Simulation summary

TaHS$_{2}$ (space group P3m1) by r2SCAN+rVV10 → average volume per atom 15.1 Å^3/atom
GaSn$_{2}$Bi (space group I$\bar{4}$2d) by DFT (r2SCAN) → average volume per atom 33.8 Å^3/atom
Sr$_{2}$Ta$_{2}$O$_{7}$ (space group Cmc2$_{1}$) by r2SCAN+rVV10 → average volume per atom 13.8 Å^3/atom [experimental value: volume = 13.84 Å³/atom (diffraction)]
ScTiRu4Al4 (space group Cmmm) by DFT (r2SCAN) → average volume per atom 14.4 Å^3/atom
Cs$_{2}$LiAlAsP (space group P$\bar{1}$) by r2SCAN+rVV10 → average volume per atom 32.4 Å^3/atom
SrSc4InON2 (space group Cmcm) by DFT (r2SCAN) → average volume per atom 17.3 Å^3/atom
Ti8N5 (space group Pmm2), no spin by DFT (r2SCAN) → average volume per atom 11.6 Å^3/atom
Ta$_{3}$In$_{2}$C$_{2}$ (space group P6$_{3}$/mmc) by DFT (r2SCAN) → average volume per atom 15.6 Å^3/atom
HgIn$_{2}$SnP$_{4}$ (space group I$\bar{4}$) by DFT (PBEsol) → average volume per atom 25.2 Å^3/atom
BaTa$_{6}$Re$_{4}$As$_{4}$ (space group P4/mmm) by r2SCAN+rVV10 → average volume per atom 19.2 Å^3/atom
CuZn$_{4}$AlS$_{6}$ (space group C2) by hybrid DFT (HSE06) → average volume per atom 19.6 Å^3/atom
Hf2MoC3 (space group C2/m) by DFT (r2SCAN) → average volume per atom 11.6 Å^3/atom
Ca$_{4}$Ni$_{3}$FeO$_{8}$ (space group R$\bar{3}$m) by r2SCAN+U → average volume per atom 11.3 Å^3/atom
HgIr$_{2}$S$_{4}$ (space group Fd$\bar{3}$m) by r2SCAN+rVV10 → average volume per atom 19.0 Å^3/atom
Tl$_{2}$Ge$_{5}$S$_{6}$ (space group P2$_{1}$) by vdW-DF3-opt2 → average volume per atom 22.7 Å^3/atom
InGaF$_{4}$ (space group Pnma) by r2SCANh → average volume per atom 14.4 Å^3/atom
CsTlZnB$_{2}$O$_{5}$ (space group P1) by DFT (r2SCAN) → average volume per atom 17.1 Å^3/atom
Pt$_{10}$Zn$_{6}$B (space group Imm2), spin polarization neglected by DFT (r2SCAN) → average volume per atom 14.3 Å^3/atom
La$_{3}$GdO$_{4}$Cl$_{4}$ (space group Pmm2) by DFT (r2SCAN) → average volume per atom 19.1 Å^3/atom
Ba$_{3}$LaNi$_{8}$SiAs$_{7}$ (space group P4mm) by DFT (r2SCAN) → average volume per atom 19.3 Å^3/atom
V$_{4}$C$_{3}$N (space group R$\bar{3}$m) by DFT (r2SCAN) → average volume per atom 8.8 Å^3/atom
TaVO$_{5}$ (space group Cmcm) by DFT (r2SCAN) → average volume per atom 16.7 Å^3/atom [experimental value: TaVO5 (Pnma): volume = 16.19 Å³/atom (diffraction)]
In$_{2}$Ti$_{6}$N$_{7}$ (space group P$\bar{3}$m1) by DFT (r2SCAN) → average volume per atom 11.5 Å^3/atom
MgHf(BO$_{3}$)$_{2}$ (space group R$\bar{3}$) by r2SCAN+rVV10 → average volume per atom 9.7 Å^3/atom
AgRh2Se4 (space group Fd-3m) by r2SCAN+rVV10 → average volume per atom 20.9 Å^3/atom
LiMg$_{4}$RhF$_{12}$ (space group Cmm2) by DFT (r2SCAN) → average volume per atom 10.9 Å^3/atom
Ti$_{5}$Pt$_{2}$C$_{4}$ (space group R$\bar{3}$m) by DFT (r2SCAN) → average volume per atom 11.8 Å^3/atom
CsScF4 (space group Pmmn) by DFT (r2SCAN) → average volume per atom 17.8 Å^3/atom
BaLa$_{3}$Ga$_{4}$ (space group Pmm2) by r2SCAN+rVV10 → average volume per atom 29.3 Å^3/atom
Ba$_{2}$HoInTe$_{5}$ (space group Cmc2$_{1}$) by r2SCAN+rVV10 → average volume per atom 36.2 Å^3/atom
Re$_{3}$B (space group C2/m), spin polarization neglected by DFT (r2SCAN) → average volume per atom 12.3 Å^3/atom [experimental value: Re3B (Cmcm): volume = 12.21 Å³/atom (diffraction)]
Fe$_{4}$Co$_{3}$Ir (space group Im$\bar{3}$m) by DFT (r2SCAN) → average volume per atom 12.2 Å^3/atom